Simulation summary

formula & symmetry & measured & functional & result \\
\hline
BaSn$_{2}$S$_{5}$ & Pccn, orthorhombic & a = 6.674, b = 10.607, c = 11.394 Å (293 K, diffraction, on the paper's own axes) & r2SCAN+D4 & lattice parameter along the a axis 6.679 angstrom; lattice parameter b 10.708 angstrom; lattice parameter c 11.413 angstrom \\
cubic SrTiO$_{3}$ & Pm$\bar{3}$m, cubic & a = 3.905 Å (cubic perovskite, bulk) & revPBE & lattice parameter along the a axis 3.962 angstrom \\
gamma-Ni$_{31}$Si$_{12}$ & - & a = 6.671, c = 12.288 Å (hexagonal, X-ray diffraction) & PBE & lattice parameter along the a axis 6.672 angstrom; lattice parameter c 12.301 angstrom \\
InVO$_{4}$-III & - & a = 5.765, b = 8.542, c = 6.592 Å (on the paper's own axes) & vdW-DF3-opt2 & lattice parameter along the a axis 5.774 angstrom; lattice parameter b 8.517 angstrom; lattice parameter c 6.653 angstrom \\
BaHgS2 & Pmc21 & a = 4.217, b = 14.409, c = 7.335 Å (296 K, diffraction, on the paper's own axes) & rev-vdW-DF2 & lattice parameter along the a axis 4.222 angstrom; lattice parameter b 14.387 angstrom; lattice parameter c 7.337 angstrom \\
alpha-CsCl & Pm-3m & a = 4.11 Å (CsCl type, form stable below 445 C) & PBEsol & lattice parameter along the a axis 4.068 angstrom \\
isoferroplatinum (FePt$_{3}$) & - & a = 3.871 Å (L1_2) & vdW-DF-cx & lattice parameter along the a axis 3.864 angstrom \\
YAuGe & P6$_{3}$mc, hexagonal & a = 4.406, c = 7.301 Å (single crystal, 295 K, single-crystal X-ray diffraction) & vdW-DF-cx & lattice parameter along the a axis 4.422 angstrom; lattice parameter c 7.228 angstrom \\